- tetragonal scheelite bismuth orthovanadate: vdW-DF2 volume 14.1 Å³ per atom [measured: BiVO4 (Pbcn): volume = 13.51 Å³/atom (diffraction)]
- Y₃BiO₂S₄ in Cm, No. 8: SevenNet-0 (machine-learned potential) volume 20.2 Å³ per atom
- BaCdOPo in P6₃mc, No. 186: PET-MAD-S 1.6 (machine-learned potential) volume 29.0 Å³ per atom
- ditungsten nitride (W₂N) in P6₃/mmc, No. 194: r²SCAN volume 12.1 Å³ per atom
- scandium titanium oxide (Sc₄TiO₈) in C2/m, No. 12, -1.5% biaxial strain in the (010) plane: rigid-ion Morse (force field) (remark: doubtful: it relaxed to a cell whose proportions differ from the given one's by over 8%) volume 13.0 Å³ per atom
- Mg-Y-Lu-In compound Mg₂Y₂LuIn in P-3m1, No. 164: BLYP volume 27.2 Å³ per atom
- V-Pt-Ga compound VPtGa in P6₃/mmc, No. 194: optB88-vdW (remark: not the ground state; doubtful) volume 14.6 Å³ per atom
- ordered GaSe₀.₅S₀.₅ in C2/m, No. 12: r²SCAN+D3(BJ) volume 23.2 Å³ per atom